DFT results

## cubic CaSiO3 perovskite (Pm-3m)
r²SCAN results
calculated lowest direct bandgap: 5.882 eV

## Sb$_2$SSeI$_2$ (Pmn2$_1$), sheared by +3.6% between the [100] and [001] axes
PBE+D3(BJ) results
calculated lowest direct bandgap: 1.489 eV

## ScGeBi$_3$Se$_7$ (P3m1), sheared by +1.8% between the [0001] and [11$\bar{2}$0] axes
HSEsol results
calculated lowest direct bandgap: 1.061 eV

## AlIn$_3$PAs$_3$ (Pm), at 1.5 GPa
HSE06+D3(BJ) results
calculated lowest direct bandgap: 1.142 eV

## Cd5SSe2Te2 (R3m)
PBE+D3 results
remark: doubtful: the gap is so narrow that the bands may be crossed or inverted
calculated lowest direct bandgap: 0.132 eV

## MgZn2O3 (Cmc21), +0.8% uniaxial strain along [010]
HSE06@PBE results
calculated lowest direct bandgap: 3.063 eV
experimental value: MgZn2O3 (alloy, P63mc): band gap = 3.99 eV (film, optical transmission)

## 2H-AlN, uniaxial strain ∥ [0001]: +1%
GW (G₀W₀@LDA) results
calculated lowest direct bandgap: 5.850 eV
experimental value: unstrained AlN (2H, P63mc): band gap = 6.2 eV (300 K)

## tetragonal PbTiO$_3$ (P4mm), uniaxial strain ∥ [001]: -0.75%
GW (G₀W₀@PBE) results
calculated lowest direct bandgap: 4.460 eV

## cubic Ag$_2$O (Pn$\bar{3}$m)
B3LYP results
calculated lowest direct bandgap: 1.579 eV
experimental value: band gap = 1.2 eV

## rutile MgF$_2$ (P4$_2$/mnm)
HSE06@PBE results
calculated lowest direct bandgap: 9.106 eV
experimental value: optical gap = 11.8 eV (single crystal)

## Cd3Ga2SnO8 (Cm), +2% biaxial strain in the (100) plane
PBE0@PBE results
calculated lowest direct bandgap: 2.549 eV

## Ba$_2$ZrTiO$_6$ (P4/mmm), +1% (100) biaxial strain
GGA-PBEsol results
calculated lowest direct bandgap: 2.267 eV